ordered Si0.5Sn0.5 (P6_3mc) | rMGGAC | calculated smallest valence-to-conduction band gap at the same k-point: 1.364 eV
Zr2BN (Cmcm) | AM05 | D(E) averaged from about 0.2 eV below to about 0.2 eV above EF: 0.291 states/eV per atom
PdTl6 (P4/mmm), on the lattice of PdIn6 | HSE | calculated bandgap energy: 0.0 eV
ZrNbS4 (P2/m) | DFT-LDA (remark: doubtful: it includes the strain energy of another functional's geometry) | formation enthalpy: -1.4 eV per atom
Sn8GePb7 (P-4), -2.4% biaxial strain in the (110) plane, other dimensions held | WC | D(E) averaged from about 0.4 eV below to about 0.4 eV above EF: 0.174 states/eV per atom
KScSe2 (P4/mbm) | LAK | formation enthalpy: -1.5 eV per atom
Ba2Fe2O5 (P4/mmm), spin spiral, turn angle 90° | r²SCAN | largest local magnetic moment (spin contribution): 3.654 μ_B [measured: BaFeO2.5 (monoclinic vacancy-ordered perovskite, P21/c): ordered moment = 4.2 μB (for Fe, 300 K, neutron powder diffraction)]
Hg2Mn2SeTe3 (P3m1) | PET-OMat-S (machine-learned potential) | Hill shear modulus: 11.70 GPa | Young's modulus E in the Hill approximation: 31.63 GPa | elastic modulus C11: 51.84 GPa | elastic modulus C12: 30.33 GPa | elastic modulus C13: 24.87 GPa | elastic modulus C33: 57.26 GPa